Simulation summary

NbFe2 (Fd-3m)
functional: r2SCAN
enthalpy of formation: 0.0 eV per atom
measured: NbFe2 (C14 Laves (MgZn2 type), P63/mmc): formation enthalpy -40.8 kJ/mol, or -0.141 eV/atom (drop solution calorimetry)

Ga2 Hg2 S3 Se1 (R3m)
functional: LDA
remark: doubtful: it includes the strain energy of another functional's geometry
enthalpy of formation: -0.3 eV per atom

Fe3As (Pm-3m)
functional: RPA@PBEsol
remark: doubtful: it includes the strain energy of another functional's geometry
enthalpy of formation: -0.1 eV per atom

Co4 Fe3 Ge2 (P3̄m1)
functional: HSE06
remark: doubtful
enthalpy of formation: -0.3 eV per atom

As4 Lu3 Zr1 (Cmmm)
functional: optB86b-vdW
enthalpy of formation: -1.4 eV per atom

Al4 Ru2 Ta1 Ti1 (P4mm)
functional: AM05
remark: doubtful: it includes the strain energy of another functional's geometry
enthalpy of formation: -0.3 eV per atom

Ge1 Sb4 Se8 Sn1, nanosheet
functional: r2SCAN
remark: doubtful: it includes the strain energy of another functional's geometry
enthalpy of formation: -0.2 eV per atom

Ge5 Si1 Sn6 (P3m1)
functional: vdW-DF-cx
remark: doubtful: it includes the strain energy of another functional's geometry
enthalpy of formation: 0.1 eV per atom

Cd5 Mg2 S5 Se2 (Cm)
functional: r2SCAN
enthalpy of formation: -1.0 eV per atom

Ca2BiNbO6 (C2/m)
functional: WC
remark: doubtful: it includes the strain energy of another functional's geometry
enthalpy of formation: -2.5 eV per atom

Cs1 F6 K1 Te1 (P312)
functional: r2SCAN
enthalpy of formation: -2.6 eV per atom

Ag1 Cl5 Mg2 (Cmcm)
functional: vdW-DF2
enthalpy of formation: -1.8 eV per atom

Cd1 O6 Sn2 Zn3 (P4mm)
functional: HSE06
remark: doubtful: it includes the strain energy of another functional's geometry
enthalpy of formation: -1.0 eV per atom

scandium sesquitelluride (Sc₂Te₃) (Fddd)
functional: r2SCAN
enthalpy of formation: -1.5 eV per atom

Cd3 Mg3 S2 Se4 (P3m1)
functional: PBEsol
enthalpy of formation: -0.9 eV per atom

HfAuSiAs (P4/nmm)
functional: SOGGA
enthalpy of formation: -0.5 eV per atom

Al5 Hf6 Zn1 (Cmmm)
functional: PET-OMat-S (machine-learned potential)
enthalpy of formation: -0.3 eV per atom

Y3MnAl3Ga2 (P-62m)
functional: MACE-MPA-0 (machine-learned potential)
enthalpy of formation: -0.5 eV per atom

Co1 Ni1 P4 W2 (P3̄m1)
functional: PBEsol
enthalpy of formation: -0.6 eV per atom

Ag3 Au3 In5 Pt1 (P3m1)
functional: HSE06
enthalpy of formation: -0.1 eV per atom

Ge1 Ni4 Si3 Zr4 (Pm)
functional: r2SCAN+rVV10
enthalpy of formation: -0.9 eV per atom

As2 Ga4 N1 P1 (R3m)
functional: PBEsol
enthalpy of formation: -0.2 eV per atom

Hg2 Se4 Si1 (I4̄2m)
functional: HSE06
enthalpy of formation: -0.4 eV per atom

CoTe5 (Cmmm)
functional: PET-OMat-S (machine-learned potential)
enthalpy of formation: 0.0 eV per atom

Hf3 S8 V1 (R3̄m)
functional: r2SCAN+D3(BJ)
remark: doubtful: it includes the strain energy of another functional's geometry
enthalpy of formation: -1.6 eV per atom

Al7 As2 P1 Sb4 (R3m)
functional: PBEsol
enthalpy of formation: -0.2 eV per atom

C1 Ge7 (Pmm2)
functional: r2SCAN
enthalpy of formation: 0.3 eV per atom

Ag2 Ba1 Pb1 Si1 (I4mm)
functional: PBEsol
enthalpy of formation: -0.3 eV per atom

Cd1 Hg3 Te5 Zn1 (R3m)
functional: PBEsol
enthalpy of formation: -0.2 eV per atom

Ag6 Al1 Zr1 (P4/mmm)
functional: MACE-MPA-0 (machine-learned potential)
enthalpy of formation: 0.0 eV per atom

Cs5AuAs2 (R-3m)
functional: MACE-MPA-0 (machine-learned potential)
enthalpy of formation: -0.4 eV per atom

C1 Nb2 O2 (R3̄m)
functional: BEEF-vdW
remark: doubtful: it includes the strain energy of another functional's geometry
enthalpy of formation: -1.7 eV per atom